Calculated properties

With r2SCAN, we obtain for a sheet of Ga4SeS3 (-1.6% uniaxial strain in its plane, at right angles to a shortest lattice vector) (remark: doubtful) a CBM depth below vacuum of 3.62 eV.
Calculations on face-centered cubic copper with r2SCAN yield a volume per atom of 11.5 Å³ per atom. In the lab, it shows a volume of 11.49 Å³/atom (180 K, diffraction).